Crystal, Space group, expt., Method, Result
CuAs2O4, P42/mbc, -, LAK, E_f -1.22 eV atom⁻¹
elpasolite cesium silver antimony chloride, -, "a = 10.664 Å (single crystal, 213 K, single-crystal X-ray diffraction)", r2SCAN0, lattice parameter a 10.699 angstrom